Compound, Space group, Case, Functional, Mean atomic volume [Å³ per atom], measured
FePt4, "C2/m, no. 12", -, PET-OMat-S (machine-learned potential), 15.0, -
PdCu3, "Cmcm, no. 63", -, PET-OMat-S (machine-learned potential), 12.8, PdCu3 (P4/mmm): volume 12.50 Å³/atom (diffraction)
RbNa2CuS2, "I4/mmm, no. 139", -, PBEsol, 26.7, -
Sr2Fe2OS2Br2, I4/mmm, -, HSE12, 21.0, -
HfV2Rh9, "P-3m1, no. 164", "biaxial ε∥ = +1.6%, (0001) plane", PBEsol, 14.1, -
NdFeSi3, "Fmm2, no. 42", -, PBEsol, 15.7, -
K3P, "P63/mmc, no. 194", -, PBEsol, 33.7, -
ordered Ga0.5Al0.5BN2, "Amm2, no. 38", -, r²SCAN, 8.2, -
Zr5Al, "Cmmm, no. 65", -, PBEsol, 21.0, -
ordered Ba0.5Sr0.5HN, "Amm2, no. 38", -, r2SCAN+D3(BJ), 16.4, -
Ba4H4AtCl3, "I4mm, no. 107", -, SCAN+rVV10, 24.9, -
ordered In0.6Al0.4P0.6As0.4, "R3m, no. 160", pressure: 6 GPa, LDA, 22.2, -